According to PET-OMat-S (machine-learned potential), Ge4C [C2/m] has a mean atomic volume of 18.5 Å^3/atom. At the rev-vdW-DF2 level, SbB7N8 [Amm2] shows a mean atomic volume of 10.2 Å^3/atom. According to r²SCAN, MoAl5 [P6322] has a mean atomic volume of 15.1 Å^3/atom. As measured, MoAl5 (P6322) has a volume of 15.43 Å³/atom (diffraction). At the PBEsol level, BiNi2SbY2 [No. 160] ((0001) in-plane biaxial strain of +1.5%) shows a mean atomic volume of 21.5 Å^3/atom. According to LDA, AgF6GeRb [No. 156] (remark: doubtful: it relaxed to a cell whose proportions differ from the given one's by over 8%) has a mean atomic volume of 13.0 Å^3/atom. According to PET-OMat-S (machine-learned potential), Co3Ni2Pt3 [No. 25] has a mean atomic volume of 12.8 Å^3/atom. At the rigid-ion Morse (force field) level, Al4Cu3LiO8 [No. 5] shows a mean atomic volume of 9.7 Å^3/atom. According to PBE, SrPbTiSnO6 [R3m] (+1.5% uniaxial strain along [0001]) has a mean atomic volume of 13.3 Å^3/atom.